SnLiRbF6 [P-31c, No. 163] by r2SCAN+rVV10 → ΔHf -3.00 eV/atom
B2 CoHf [Pm-3m, No. 221] by r²SCAN → ΔHf -0.41 eV/atom [experiment: formation enthalpy = -95 kJ/mol (experimental value quoted from Guo and Kleppa)]
MnNa4O4 [P-1, No. 2] by r2SCAN+U → mass per unit volume 2.93 g/cc, energy above the convex hull of competing phases 27 meV/atom
beta-ZnB4O7 by a calculation of effective masses (r2SCAN on HSE06's structure, without spin-orbit coupling) → splitting between the spin-up and spin-down conduction band minima 0.00 eV, vertical energy gap from the conduction band edge to the next band up 0.46 eV, minimum splitting between the top two valence bands near the VBM 0.16 eV, minimum eigenvalue of the hole effective-mass tensor 1.18 m₀, highest hole effective mass in any crystal direction 2.26 m₀, absolute VBM offset between spin channels 0.00 eV